Computed values

## K2SnBr4 (space group C2/m)
PET-MAD-S 1.6 (machine-learned potential) results
volume per atom: 35.2 Å^3/atom

## diamond-cubic Ge (space group Fd-3m), at 1 GPa
Tersoff (force field) results
volume per atom: 22.3 Å^3/atom
measured: Ge (Fd-3m) at ambient pressure: volume = 22.63 Å³/atom (diffraction)

## magnesium mercury sulfide (Mg2Hg5S7) (space group R3m)
hybrid DFT (HSE06) results
remark: without LO-TO splitting
highest-frequency Γ mode without LO–TO splitting: 381 cm^-1

## LiCuInGaTe4 (space group I-4)
DFT (PBEsol) results
remark: doubtful
ε(0): 13.0

## calcium strontium arsenide (CaSr2As2) (space group P-3m1)
GLLB-SC results
directionally averaged hole effective mass (harmonic mean): 0.395 m0

## Cr-Cu compound CrCu5 (space group Cmmm)
DFT (PBEsol) results
remark: not the ground state
formation enthalpy: 0.18 eV per atom

## Tl2NaInF6 (space group I4/m)
DFT (r2SCAN) results
formation enthalpy: -2.55 eV per atom

## La3O4At (space group P4/mmm)
hybrid DFT (HSE06) results
calculated minimum direct band gap: 3.966 eV

## Zr-Ag-Cu compound Zr3Ag3Cu2 (space group P-62m)
DFT (r2SCAN) results
bulk modulus: 117 GPa

## cobalt thallium silicide (CoTlSi) (space group P2_1/m)
mBEEF results
formation enthalpy: 0.11 eV per atom

## NaRuF6 (space group P312)
HLE17 results
maximum atom-resolved spin moment: 2.207 μ_B

## ordered TaSi1.5Ge0.5C2 (space group I-4m2)
DFT (PBEsol) results
volume per atom: 13.5 Å^3/atom